r2SCAN meta-GGA gives CsCl-type MgY (CsCl-type input structure) a volume of 27.8 Å³/atom. Experiment gives it a volume of 27.37 Å³/atom (diffraction). GGA-PBE gives Mg$_3$Al (Pm$\bar{3}$m) an elastic constant C44 of 26.26 GPa, a Drude plasma energy (mean over directions) of 8.044 eV, a resistivity times mean free path, ρλ (mean over directions) of 8.623 10⁻¹⁶ Ω m², a Poisson's ratio (Hill average) of 0.277, a longitudinal speed of sound in a polycrystal of 6.197 km/s and a transverse speed of sound in a polycrystal of 3.441 km/s. DFT-LDA predicts that HgSiSb$_2$ (R3m) (at 3 GPa) has a density of states within about 0.2 eV of the Fermi level of 0.378 states/eV per atom. MACE-MPA-0 (machine-learned potential) predicts that Pt$_2$Co$_{21}$B$_6$ (Fm$\bar{3}$m) (remark: without LO-TO splitting) has a top optical phonon of 557 cm-1. GGA-PBE predicts that IrCo$_2$Al$_6$ (P4/mmm) (at 4 GPa) has a density of states within about 0.2 eV of the Fermi level of 0.400 states/eV per atom. DFT-LDA gives Nb$_2$S$_3$Se (P$\bar{3}$m1) (remark: doubtful) a density of states within about 0.4 eV of the Fermi level of 0.694 states/eV per atom. GLLB-SC predicts that Ba2TiSnO6 (Pmm2) has a calculated band gap of 3.82 eV. DFT-LDA predicts that PbSnSe$_2$ (P4mm) has a volume of 25.7 Å³/atom. DFT-LDA gives Sr2ZrRuO6 (I4/m) a volume of 12.5 Å³/atom. DFT-LDA gives CdSiBi$_2$ (P3m1) (remark: doubtful) a density of states within about 0.2 eV of the Fermi level of 0.450 states/eV per atom. GGA-PBEsol gives MgHgCd$_3$S$_5$ (R3m) an energy of formation of -0.69 eV/atom. GGA-PBE gives CdS (P6$_3$mc) (in the unit cell of CdSe) a bulk modulus of 27 GPa. In experiments on unstrained CdS (P63mc), the bulk modulus is 59 GPa. GGA-PBEsol predicts that FeCo$_2$Si$_6$ (P$\bar{3}$m1) (uniaxially strained by +2% along [0001]) has a lattice constant a of 3.733 Å, a lattice constant c of 9.434 Å, a density of 4.990 g/cm³, a mean distance to the nearest neighbour of 2.303 Å, a shortest distance from Co to its first shell of neighbours of 2.290 Å and a longest distance from Co to its first shell of neighbours of 2.333 Å. GGA-PBEsol gives Pb$_3$C$_2$Ge (I$\bar{4}$m2) an energy of formation of 1.18 eV/atom. GGA-PBEsol predicts that NiAs-type NiBi (biaxially strained by -1.6% in the (11$\bar{2}$0) plane) has a lattice constant a of 4.075 Å, a lattice constant c of 5.086 Å, a density of 11.96 g/cm³, a mean distance to the nearest neighbour of 2.609 Å, a shortest distance from Ni to its first shell of neighbours of 2.543 Å and a longest distance from Ni to its first shell of neighbours of 2.701 Å. As measured, unstrained NiBi (NiAs type, P63/mmc) has a = 4.07, c = 5.34 Å (55 at% Ni). GGA-PBEsol predicts that SrMg$_2$N$_2$ (P4mm) (ε = -1.5% along [100], all other strain components zero) has a static permittivity of 21.3. SevenNet-0+D3(BJ) (machine-learned potential) predicts that Ba4PbO5 (I4/mmm) has a volume of 20.8 Å³/atom. PET-OMat-S+D3(BJ) (machine-learned potential) gives WMo$_3$S$_6$Se$_2$ (Pm) a volume of 18.1 Å³/atom. GGA-PBEsol gives Sn$_3$SiC$_2$ (P3m1) (remark: doubtful: it includes the strain energy of another functional's geometry) an energy of formation of 0.48 eV/atom. GGA-PBEsol gives KPbAs (P6$_3$/mmc) a density of 5.248 g/cm³, a mean distance to the nearest neighbour of 3.140 Å, a lattice constant a of 4.925 Å, a lattice constant c of 9.679 Å and a mean distance from the Pb site to its 3 nearest neighbours of 2.843 Å. EAM (force field) gives NiW$_3$ (Fm$\bar{3}$m) a longitudinal speed of sound in a polycrystal of 4.842 km/s, a transverse speed of sound in a polycrystal of 2.640 km/s and an elastic Debye temperature of 354.7 K. r2SCAN meta-GGA predicts that MgZn$_3$O$_4$ (P3m1) (biaxially strained by +0.5% in the (0001) plane) has a calculated smallest direct gap of 1.670 eV. As measured, Mg0.25Zn0.75O (alloy, wurtzite, P63mc) has a band gap of 3.8 eV (film, 300 K, optical absorption). MACE-MPA-0 (machine-learned potential) predicts that SnZn$_2$O$_3$ (P3m1) has an energy of formation of -1.36 eV/atom. PBE+D3(BJ)-ATM predicts that VSe (Cmcm) has a volume of 17.0 Å³/atom. As measured, VSe (P63/mmc) has a volume of 16.59 Å³/atom (diffraction).